First-principles data

formula	space group	case	theory	remark	computed VBM–CBM gap [eV]	experiment
Cs2AgBiBr6	Fm-3m	-1.5% uniaxial strain parallel to [111]	HSE06@PBE	-	2.02	unstrained Cs2AgBiBr6 (double perovskite, Fm-3m): band gap 1.95 eV (single crystal, indirect)
Pb2ZrSnO6	P4/mmm	-	GW (G0W0@PBE)	-	2.89	-
ScNiBi	F-43m	lattice fixed to that of YNiBi	HSE	-	0.26	-
WMo2Si6	C222	+2% biaxial strain parallel to (010)	rSCAN	doubtful: the gap is so narrow that the bands may be crossed or inverted	0.08	-
BN	Fmm2	-0.75% biaxial strain in the (010) plane	rev-vdW-DF2	-	3.39	unstrained BN (h-BN, P63/mmc): band gap 5.97 eV (approximate)
Be4La2YScO10	P1	-3% uniaxial deformation along [001], cell otherwise fixed	revPBE	-	4.29	-
NaCrSe2	R-3m	+3% biaxial strain parallel to (0001)	LDA	-	0.60	-
ordered Ga0.75Al0.25As	P-4m2	-	GW (G0W0@PBE)	-	1.22	Ga0.75Al0.25As (alloy, F-43m): band gap 1.81 eV (film, 300 K, direct, reflectivity)
IrCoGeSi	P21	-1% uniaxial strain along [001]	GGA-PBEsol	-	0.00	-
ordered W0.25Mo0.75Se2	Pmm2	-1.5% biaxial strain parallel to (010)	rev-vdW-DF2	-	0.88	-
ordered W0.5Mo0.5S2	P-6m2	-2% biaxial strain parallel to (0001)	TPSS	-	0.85	unstrained W0.5Mo0.5S2 (alloy, P63/mmc): band gap 1.4 eV (photoluminescence at ambient conditions)
alpha-Bi2SeO5	-	+1.5% uniaxial deformation along [001], cell otherwise fixed	PBE+D3(BJ)	-	2.80	-
AlBN2	Amm2	at 1 GPa	vdW-DF-cx	-	2.08	-
cubic PbVO3	Pm-3m	opposite spins on successive (001) layers	GGA-PBE	-	0.00	-
WCo2	P-3m1	-	GGA-PBE	-	0.00	-
TiSi2O6	C222	-	GGA-PBEsol	-	4.22	-